First-principles data

Q: What does SevenNet-0 (machine-learned potential) give for monoclinic IrPd$_3$GeSi$_3$ (space group Pm)?
A: The V/N is 15.2 Å³ per atom.

Q: What does PBEsol give for NaCl-type yttrium monobismuthide?
A: The density of states N(E) averaged over approximately E$_F$ ± 0.2 eV is 0.153 states/eV per atom and the average electron speed at the Fermi level is 7.463 10⁵ m/s.

Task: estimate the PBE result for tetragonal lanthanum orthoniobate (LaNbO$_4$) (space group P$\bar{4}$m2).
Answer: E$_{form}$ -2.83 eV per atom

Q: What does LDA give for cubic titanium(III) nitride (TiN) (space group Fm$\bar{3}$m) (on the lattice of ZrN) (remark: without LO-TO splitting)?
A: The highest-frequency Γ mode without LO–TO splitting is 276 cm⁻¹.

Q: What does RPBE+D3 give for orthorhombic SnGeSi$_2$O$_8$ (space group Cmmm)?
A: The hole eff. mass (directional harmonic avg.) is 1.406 m₀.

Q: What does LDA give for PdFeCo3Ni3 (space group P4mm)?
A: The density of states N(E) averaged over approximately E$_F$ ± 0.2 eV is 1.216 states/eV per atom, the near-E$_F$ spin polarization is -68.69 % and the largest single-site spin moment (m$_{max}$) is 2.628 μB.

Experimentally, As (amorphous) at ambient pressure has a band gap of 1.18 eV (300 K).
Task: estimate the PBE+rVV10L result for gray arsenic (at 2 GPa, started as C2/m).
Answer: theoretical band-gap energy 0.00 eV

Task: estimate the PBE result for rhombohedral Zr$_3$Si$_3$N$_8$ (space group R3) (remark: without LO-TO splitting).
Answer: highest-frequency Γ mode without LO–TO splitting 886 cm⁻¹

Q: What does rev-vdW-DF2 give for tetragonal PbZnGeSe$_4$ (space group I$\bar{4}$)?
A: The theoretical band-gap energy is 0.61 eV.

Q: What does MACE-MPA-0 (machine-learned potential) give for InGaSe3 (space group P63/mmc)?
A: The lowest zone-center optical phonon frequency (negative if imaginary) is -90.32 cm⁻¹.

Task: estimate the PBEsol result for Te2GeO6 (space group P21/c) (+1% uniaxial strain along [001]).
Answer: energy difference ΔE with respect to the unstrained lattice 0.103 meV per atom and tension-positive uniaxial stress 0.334 GPa

Task: estimate the GFN1-xTB (tight binding) result for trigonal indium aluminum phosphide (In$_5$AlP$_6$) (space group P3m1) (remark: without LO-TO splitting).
Answer: highest-frequency Γ mode without LO–TO splitting 374 cm⁻¹

Q: What does PBE0 give for 4H-germanium (-4.5% biaxial strain in the (0001) plane, other dimensions held)?
A: The theoretical band-gap energy is 1.28 eV.

Task: estimate the r2SCAN result for rhombohedral lead bismuth tantalum oxide (Pb$_2$BiTaO$_6$) (space group R$\bar{3}$).
Answer: lattice parameter a 6.114 Å, lattice parameter c 14.01 Å, ρ 9.891 g/cm³ and mean nearest-neighbour (NN) spacing 2.150 Å

Experimentally, In2Si2O7 (C2/m) has a volume of 11.89 Å³/atom (300 K, diffraction).
Q: What does PBE give for In2Si2O7 (space group C2/m)?
A: The V/N is 12.4 Å³ per atom.

When YF3 (Pnma) is measured, the volume is 11.96 Å³/atom (diffraction).
Q: What does SevenNet-l3i5 (machine-learned potential) give for cubic yttrium(III) fluoride (YF$_3$) (space group Fm$\bar{3}$m)?
A: The V/N is 10.9 Å³ per atom.

Q: What does PBE give for δ-tantalum(III) nitride?
A: The ν$_H$ is 0.341, the polycrystalline longitudinal sound velocity is 5.719 km s⁻¹, the aggregate shear-wave velocity V$_S$ is 2.808 km s⁻¹ and the Debye temperature from elastic constants is 425.0 K.

Task: estimate the PBE result for tetragonal strontium titanium tin oxide (Sr$_2$TiSnO$_6$) (space group P4/mmm).
Answer: theoretical E$_g$ (direct) 2.929 eV

Q: What does r2SCAN give for monoclinic TiPtS$_2$Se$_2$ (space group P2/m) (remark: doubtful: the gap is so narrow that the bands may be inverted)?
A: The effective mass of electrons is 0.77 m₀.

Q: What does PBE give for hexagonal cobalt monoselenide (CoSe) (space group P6$_3$/mmc) (-3.6% uniaxial strain along [0001], other dimensions held)?
A: The density of states N(E) averaged over approximately E$_F$ ± 0.2 eV is 0.843 states/eV per atom.

Q: What does PBE give for Sr4Co9In13 (space group P-6m2)?
A: The V/N is 21.3 Å³ per atom.

Q: What does LDA give for rhombohedral Ag$_2$SiTeO$_6$ (space group R3) (+1.2% biaxial strain in the (0001) plane)?
A: The theoretical E$_g$ (direct) is 0.289 eV.

Q: What does PBE+U give for Ba2Mn3O5 (space group C2/m)?
A: The total magnetic moment per atom is 0.00 μB per atom.

Task: estimate the MACE-MPA-0 (machine-learned potential) result for Hf2VCo (space group P4/mmm).
Answer: lowest zone-center optical phonon frequency (negative if imaginary) 73.96 cm⁻¹